[r2SCAN] Cs2AgSbF11 (P1, no. 1): ρ_calc = 4.26 g/cc, decomposition energy (negative if stable) = 36 meV atom⁻¹, cohesive energy = 3.35 eV per atom
[HSE06] LiBO2 (R32): calculated min. direct gap = 6.62 eV; vs expt.: LiBO2 (P21/c): optical gap = 7.56 eV (vacuum-UV transmission cutoff)
[r2SCAN+rVV10] KCdInAs2 (I-4m2, no. 119): enthalpy of formation = -0.4 eV per atom
[r2SCAN] CsAg2H3 (P6/mmm, no. 191): enthalpy of formation = 0.0 eV per atom
[HSE06] Na2FeGeS4 (I-42m, no. 121): calculated E_g = 2.8 eV
[r2SCAN] Y2Co15Ni2 (C2/m, no. 12): ρ_calc = 8.20 g/cc, decomposition energy (negative if stable) = 20 meV atom⁻¹, cohesive energy = 4.73 eV per atom, total DOS at the Fermi energy = 0.87 per eV per atom
[r2SCAN] Eu2H2(BH4)Cl (Cm, no. 8): calculated E_g = 0.7 eV
[r2SCAN+U] LiMn2AsO6 (R3, no. 146): magnetic moment per atom = 0.0 μB per atom
[r2SCAN] NaFeS2 (I-42d, no. 122): mean atomic volume = 24 Å^3/atom; vs expt.: NaFeS2 (I222): volume = 22.84 Å³/atom (diffraction)
[r2SCAN+D4] HgSi2F6 (P2_1/c, no. 14): ρ_calc = 4.22 g/cc, decomposition energy (negative if stable) = 95 meV atom⁻¹
[diffusion Monte Carlo on cohesion (with LDA's fixed nodes)] 1T-Sc2CCl2: DMC atomization energy per atom = 5.42 eV per atom
[r2SCAN] Rh5Be3Zn2 (P4/mmm, no. 123): mean atomic volume = 12 Å^3/atom
[HSE06] RbNa2H3 (Immm, no. 71): calculated E_g = 4.0 eV
[r2SCAN+rVV10] SnO (stannous oxide) (Pmn2_1, no. 31): ρ_calc = 5.88 g/cc, decomposition energy (negative if stable) = 130 meV atom⁻¹, cohesive energy = 4.49 eV per atom; vs expt.: SnO (P4/nmm): cohesive energy = 833 kJ/mol, or 4.32 eV per atom (heats of formation); SnO (tetragonal, P4/nmm): density = 6.446 g/cm³
[r2SCAN+rVV10] SnF4 (tin tetrafluoride) (I4/mmm, no. 139): ρ_calc = 5.11 g/cc, cohesive energy = 4.08 eV per atom; vs expt.: density = 4.78 g/cm³ (292 K), cohesive energy = 3.69 eV per atom (heats of formation)
[PBEsol] SmAgSb2 (P4/nmm, no. 129): mean atomic volume = 24 Å^3/atom